DFT (r2SCAN) run on Mo in Im-3m finished: elastic stiffness c44 = 105.1 GPa, Poisson's ratio (Voigt–Reuss–Hill average) = 0.300, speed of sound (longitudinal, polycrystalline) = 6.579 km/s, v_t (polycrystal) = 3.515 km/s, Debye temperature Θ_D from the average sound velocity = 467.5 K; vs lab value: C44 = 110 GPa (bcc, single crystal, 298 K), Poisson's ratio = 0.32 (bcc, 298 K), longitudinal speed of sound = 6.3 km/s, transverse speed of sound = 3.489 km/s (bcc, polycrystal), Debye temperature = 460 K (bcc)
RPBE run on wurtzite GaAs in P63mc, -0.75% biaxial strain in the (0001) plane (remark: without LO-TO splitting) finished: maximum zone-center phonon frequency (no LO-TO splitting) = 251 1/cm; vs lab value: GaAs (P63mc): highest zone-centre phonon = 267 cm⁻¹ (nanostructure, Raman scattering at room temperature)
rigid-ion Morse (force field) run on orthorhombic TiSiO4 in Cmmm finished: min. optical phonon freq. at Γ (imag. as negative) = 38.52 1/cm
DFT-PBE run on double perovskite Cs2NaBiI6, +1.5% biaxial strain in the (111) plane (remark: doubtful) finished: reciprocal of the direction-averaged inverse hole effective mass = 1.083 mₑ
PET-OMat-S (machine-learned potential) run on rhombohedral AgCuAl2 in R3m finished: compression modulus = 101 GPa
SevenNet-0 (machine-learned potential) run on tetragonal RhNiCu in I4mm finished: compression modulus = 222 GPa
DFT-PBE run on triclinic RuAs4 in P-1 finished: m_e* = 0.40 mₑ
rigid-ion Morse (force field) run on orthorhombic Ba2GeO4 in Pnma, at 6 GPa finished: mean atomic volume = 16.1 Å3/atom
LDA+U run on cubic LiBaLaTeO6 in F-43m finished: mean atomic volume = 12.2 Å3/atom
DFT-PBEsol run on CoIrAl2 in Fm-3m finished: mean density of states in a window of roughly ±0.2 eV centred on E_F = 0.391 states/eV per atom, average band velocity magnitude at E_F = 3.493 10⁵ m/s
DFT-PBE run on ilmenite-type MnNiO3, +4.5% uniaxial strain along [1-100] (remark: not the ground state) finished: mean atomic volume = 9.9 Å3/atom
DFT (r2SCAN) run on Cd4S3Te in P3m1, -1.2% biaxial strain in the (0001) plane finished: theoretical electronic band gap = 0.20 eV